MgCdZnS3 (P3m1), point defect Te_S (next to 3 Cd and 3 Zn), substituted fraction x = 1/12 / DFT (PBEsol) / lattice constant a 3.717 Å / lattice constant c 9.148 Å / mean distance from the doped site to its 6 nearest neighbours 2.763 Å / change in volume per atom 3.652 %
AlB2-type HfB2, with +1.6% equibiaxial strain applied parallel to (0001) / DFT (PBEsol) / lattice constant a 3.176 Å / lattice constant c 3.422 Å; vs observed: unstrained HfB2 (AlB2 type, P6/mmm): a = 3.142, c = 3.477 Å
PtCo2Ni (P3m1), point defect Fe_Pt, 11.1% Fe-doped / DFT (PBEsol) / lattice constant a 2.578 Å / lattice constant c 8.147 Å / mean distance from the doped site to its 12 nearest neighbours 2.578 Å / change in volume per atom -1.298 %
PdTa2Se5 (Cmcm) / PBE+D3(BJ) / lattice constant a 3.495 Å / lattice constant b 12.85 Å / lattice constant c 15.75 Å / density 8.109 g/cm³ / mean distance to the nearest neighbour 2.552 Å / mean spacing of the layers 6.423 Å
LaEuV2O8 (I-4m2) / DFT (PBEsol) / lattice constant a 7.338 Å / lattice constant c 6.417 Å / density 5.005 g/cm³ / mean distance to the nearest neighbour 1.829 Å / mean distance from V to its 4 nearest neighbours 1.713 Å
Cs2Pb2Cl3Br3 (Pmmm) / DFT (PBEsol) / lattice constant a 5.596 Å / lattice constant b 5.900 Å / lattice constant c 11.52 Å / density 4.481 g/cm³ / mean distance to the nearest neighbour 3.088 Å / mean distance from Br to its 2 nearest neighbours 2.955 Å
WMoSe2Te2 (P3m1), point defect P_Se (site 1 of 4), substituted fraction x = 1/12 / rev-vdW-DF2 / lattice constant a 3.418 Å / lattice constant c 26.89 Å / mean distance from the doped site to its 3 nearest neighbours 2.414 Å / change in volume per atom -0.787 %
HfSnS2Se2 (Pm) / PBE+D3(BJ) / lattice constant a 5.970 Å / lattice constant b 3.679 Å / lattice constant c 6.531 Å / density 6.012 g/cm³ / mean distance to the nearest neighbour 2.580 Å / mean distance from Sn to its 6 nearest neighbours 2.664 Å
TiIrO4 (Cmmm) / DFT (PBE) / lattice constant a 6.465 Å / lattice constant b 6.512 Å / lattice constant c 3.082 Å
IrPt (Pmmn) / DFT (PBEsol) / lattice constant a 2.745 Å / lattice constant b 3.859 Å / lattice constant c 5.487 Å / density 22.13 g/cm³ / mean distance to the nearest neighbour 2.673 Å / shortest distance between two atoms 2.673 Å
ZrMoN2 (P3m1), Pb substituting for Zr, 1 in 9 / DFT (PBEsol) / lattice constant a 2.967 Å / lattice constant c 5.725 Å / mean distance from the doped site to its 6 nearest neighbours 2.497 Å / change in volume per atom 1.868 %
Al (Fm-3m) / DFT (PBEsol) / lattice constant a 4.015 Å / density 2.770 g/cm³ / mean distance to the nearest neighbour 2.839 Å / shortest distance between two atoms 2.839 Å; vs observed: a = 4.049 Å (fcc), density 2.7 g/cm³ (cubic, 293 K)
hcp Ag (P63/mmc) / DFT (PBE) / lattice constant a 2.931 Å / lattice constant c 4.801 Å / density 10.03 g/cm³ / mean distance to the nearest neighbour 2.931 Å / shortest distance between two atoms 2.931 Å; vs observed: a = 2.93, c = 4.79 Å (diffraction); Ag (phase not stated): density 10.5 g/cm³ (293 K, cubic)
TiNiSi2 (Pmn2_1) / DFT (PBEsol) / lattice constant a 3.790 Å / lattice constant b 5.438 Å / lattice constant c 4.945 Å / density 5.302 g/cm³ / mean distance to the nearest neighbour 2.402 Å / shortest distance between two atoms 2.348 Å
Zr3Ge3N8 (R-3m), C substituting for N (next to 3 Ge and 1 Zr), 1 in 16 / DFT (PBEsol) / lattice constant a 6.093 Å / lattice constant c 15.59 Å / mean distance from the doped site to its 4 nearest neighbours 2.123 Å / change in volume per atom 1.040 %
W2Si3Ge (Amm2) / DFT (PBE) / lattice constant a 4.607 Å / lattice constant b 4.611 Å / lattice constant c 7.970 Å / density 10.29 g/cm³ / mean distance to the nearest neighbour 2.627 Å / shortest distance between two atoms 2.603 Å
SiO2 (C2), point defect Al_Si (site 2 of 3), substituted fraction x = 1/8 / DFT (PBE) / lattice constant a 7.783 Å / lattice constant b 12.25 Å / lattice constant c 5.006 Å / mean distance from the doped site to its 4 nearest neighbours 1.744 Å / change in volume per atom 3.862 %
InAlN2 (P3m1) / DFT (LDA) / lattice constant a 3.283 Å / lattice constant c 5.412 Å
Na3Sn (I4/mmm), point defect Bi_Sn, substituted fraction x = 1/8 / DFT (PBEsol) / lattice constant a 4.862 Å / lattice constant c 9.301 Å / mean distance from the doped site to its 12 nearest neighbours 3.393 Å / change in volume per atom 0.293 %
Ga2AlAs3 (P1), Ge substituting for Al (site 1 of 2), 1 in 4 / DFT (PBEsol) / lattice constant a 4.051 Å / lattice constant b 6.994 Å / lattice constant c 10.68 Å / mean distance from the doped site to its 4 nearest neighbours 2.501 Å / change in volume per atom 1.294 %
Hf8N5 (P-4m2) / DFT (r2SCAN) / lattice constant a 4.485 Å / lattice constant c 9.138 Å
RuCu2 (I4/mmm) / DFT (PBE) / lattice constant a 2.563 Å / lattice constant c 11.62 Å / density 9.931 g/cm³ / mean distance to the nearest neighbour 2.563 Å / shortest distance between two atoms 2.563 Å
Sb4S3Se3 (Pm) / PBE+D3(BJ) / lattice constant a 11.13 Å / lattice constant b 3.917 Å / lattice constant c 11.50 Å
InGa3Se2S2 (P3m1), point defect Sb_S (next to 3 Ga), 12.5% Sb-doped / PBE+D3(BJ) / lattice constant a 3.799 Å / mean distance from the doped site to its 3 nearest neighbours 2.592 Å